Simulation summary

When NiAl5 in C2/m (uniaxial [100] strain of -4.5%) is calculated with DFT-PBE, the density of states N(E) averaged over approximately EF ± 0.2 eV is 0.345 states/eV per atom, the elastic strain energy is 9.585 meV/atom and the uniaxial stress (+ tensile, − compressive) is -5.108 GPa.
We ran PET-OMAD-S (machine-learned potential) on NbVN2 in P-62m and found that its V/N is 9.6 Å³/atom.
When LiBrF in I4/mmm is calculated with PET-MAD-S 1.6+D3(BJ) (machine-learned potential), the V/N is 17.1 Å³/atom.
We ran PET-MAD-S 1.6 (machine-learned potential) on ordered Ba0.5Ca0.5AgSi in Pmm2 (remark: without LO-TO splitting) and found that its highest optical phonon frequency at Γ is 311 cm^-1.
When Li4TeSeO8 in Amm2 ((001)-plane biaxial strain: +1.5%) is calculated with HSE06@PBE, the computed VBM–CBM gap is 4.41 eV.
We ran DFT-r2SCAN on Au3CuSn4 in Pmma and found that its density of states N(E) averaged over approximately EF ± 0.4 eV is 0.343 states/eV per atom.
When InAlO3 in P6_3/mmc ((0001)-plane biaxial strain: +0.75%) is calculated with PET-OMAD-S (machine-learned potential), the V/N is 11.0 Å³/atom.
When AuSbS2 in C2/m (at 1.5 GPa) is calculated with PBE+D3, the D(EF) is 0.228 states/eV per atom and the mean Fermi speed is 8.459 10⁵ m/s.
We ran DFT-r2SCAN on ZrSnS4 in Cmmm and found that its ΔEf is -1.03 eV atom⁻¹.
We ran DFT-PBEsol on ordered W0.25Mo0.75 in Pmma (uniaxial [001] strain of +3.6%) and found that its V/N is 15.7 Å³/atom.
As measured, unstrained ZrO2 (Pca21) has a volume of 11.28 Å³/atom (diffraction). We ran DFT-PBE on zirconium oxide (ZrO2) in Pca2_1 (uniaxial [010] strain of -1.5%) and found that its V/N is 11.5 Å³/atom.
When Cs3ZnCl5 in I4/mcm (uniaxial [100] strain of +1%) is calculated with DFT-PBEsol, the computed direct band gap is 4.370 eV.